HfZr2Rh3 [Immm, #71], -1% (001) biaxial strain by r2SCAN meta-GGA -> V/N 17.7 Å³ per atom
Zr5VC6 [C2/m, #12] by SevenNet-0 (machine-learned potential) -> V/N 12.6 Å³ per atom
Mo2As3 [C2/m, #12], -1.6% (001) biaxial strain by HSE06 hybrid DFT -> calculated E_g 0.00 eV
Zr4MoN5 [R-3m, #166] by PET-OMAD-S (machine-learned potential) -> ΔE_f -1.63 eV atom⁻¹
SrGa2As2 [P63/mmc] by PET-OMat-S (machine-learned potential) -> G_H 35.74 GPa, Young's modulus (Voigt–Reuss–Hill average) 86.17 GPa, elastic stiffness constant C11 95.92 GPa, elastic stiffness constant C12 24.65 GPa, elastic stiffness constant C13 26.74 GPa, elastic stiffness constant C33 91.03 GPa
MnFe5GeGa [Amm2], +1.5% uniaxial strain along [010] by MACE-MPA-0 (machine-learned potential) -> strain-induced change in total energy 1.368 meV/atom, longitudinal stress in uniaxial tension (+) or compression (−) 2.314 GPa
Ti3SbO2 [P-3m1, #164] by r2SCAN meta-GGA -> ρ 6.404 g/cm^3, mean nearest-neighbor separation 2.264 Å, a 3.082 Å, c-axis length 9.371 Å, average distance from the Sb site to its 6 nearest neighbors 2.925 Å
ScPtAuCu [Pmmm], +1.5% biaxial strain in the (001) plane by HSE06 hybrid DFT -> density of states within about 0.2 eV of the Fermi energy 0.416 states/eV per atom, Fermi velocity averaged over the Fermi surface 5.971 10⁵ m/s
A15 V3Au, -0.75% (111) biaxial strain by HSE06 hybrid DFT -> calculated E_g 0.00 eV; vs measured: unstrained V3Au (A15, Pm-3n): band gap 0 eV (a metal, no gap)
Zr2In [Cmcm], on the lattice of Ti2In by DFT-LDA -> density of states within about 0.2 eV of the Fermi energy 0.765 states/eV per atom
Ag2SnPbTe4 [Fmm2, #42] by GGA-PBEsol (remark: without LO-TO splitting) -> maximum zone-center phonon frequency (no LO-TO splitting) 171 cm^-1
CsRb2MnO4 [I-4], on the lattice of CsRb2ReO4 by HSE06 hybrid DFT -> mean nearest-neighbor separation 2.163 Å, average distance from the Mn site to its 4 nearest neighbors 1.688 Å
CsBaTeF [P4/nmm, #129] by GGA-PBEsol -> directional harmonic mean hole mass ⟨1/m_h*⟩⁻¹ 1.190 m_e
InGaAl6As8 [Cm] by r2SCAN meta-GGA -> V/N 23.5 Å³ per atom
SrTlO3 [Pm-3m, #221] by SCAN -> calculated E_g 0.00 eV
SrRuO3 (monostrontium ruthenate) [Imma, #74] by BLYP -> density of states within about 0.2 eV of the Fermi energy 0.414 states/eV per atom, spin polarization ratio near the Fermi energy -35.39 %, largest atomic spin magnetic moment 1.272 μB; vs measured: SrRuO3 (Pnma): ordered moment 1.4 μB (for Ru, neutron powder diffraction)
LiAgCrO4 [I-4] by GGA-PBEsol -> V/N 14.3 Å³ per atom
NaBaTiBiO6 [F-43m], -1% biaxial strain in the (001) plane by HSE06 hybrid DFT (remark: doubtful: two programs disagree under PBEsol) -> calculated E_g 2.46 eV
FeCo2Ni [I-4m2], +1.6% biaxial strain in the (001) plane, other dimensions held by r2SCAN meta-GGA -> half-trace of the in-plane stress tensor (compression negative) 6.077 GPa
BaSiP2O8 [C2/m, #12], -0.8% (001) biaxial strain by MACE-MPA-0 (machine-learned potential) -> V/N 12.9 Å³ per atom
Cs2RhI5 [P4/mmm, #123] by PBEsol+DMFT -> largest local d moment surviving at long times in the paramagnet 0.244 μB, maximum short-time (τ = 0) d-shell moment 1.150 μB, quasiparticle mass enhancement 1.165
ordered Mg0.5Hg0.5S [Cm, #8], +1% (001) biaxial strain by DFT-LDA -> strain-induced change in total energy 0.856 meV/atom, half-trace of the in-plane stress tensor (compression negative) 0.587 GPa
InMoW2Se3 [P2_1/m, #11] by GGA-PBEsol -> ΔE_f -0.31 eV atom⁻¹
Hf6CoGa2 [P-62m], at 16 GPa by r2SCAN meta-GGA -> relative volume change -9.780 %
Fe2PtNi5 [Cmmm, #65] by CHGNet 0.3.0 (machine-learned potential) -> V/N 11.6 Å³ per atom
Pd2Cu2Sn [C2/m] by PET-OMat-S (machine-learned potential) (remark: without LO-TO splitting) -> maximum zone-center phonon frequency (no LO-TO splitting) 191 cm^-1
Hf2C [P-3m1], on the lattice of Nb2C by r2SCAN meta-GGA -> density of states within about 0.2 eV of the Fermi energy 0.472 states/eV per atom, Fermi velocity averaged over the Fermi surface 3.842 10⁵ m/s
SmRhP [I41md], on the lattice of LaRhP by HSE06 hybrid DFT -> net magnetization 1.72 μ_B/atom
tetragonal barium molybdate(VI), ε_[100] = -1.5%, uniaxial by PET-MAD-S 1.6 (machine-learned potential) -> V/N 16.7 Å³ per atom; vs measured: unstrained BaMoO4 (I41/a): volume 16.67 Å³/atom (298 K, diffraction)
Mn4HgO5 [I4/m, #87], ferromagnetic by GGA-PBEsol -> V/N 11.7 Å³ per atom
Ti3RuZn2 [P4/mmm], +2% uniaxial strain along [001] by WC -> density of states within about 0.2 eV of the Fermi energy 0.485 states/eV per atom
antifluorite K2ReCl6 [Fm-3m], +3% uniaxial strain along [001] by MS2 (remark: not the ground state) -> largest atomic spin magnetic moment 2.244 μB; vs measured: unstrained K2ReCl6 (Fm-3m): ordered moment 2.6 μB (for Re, neutron diffraction)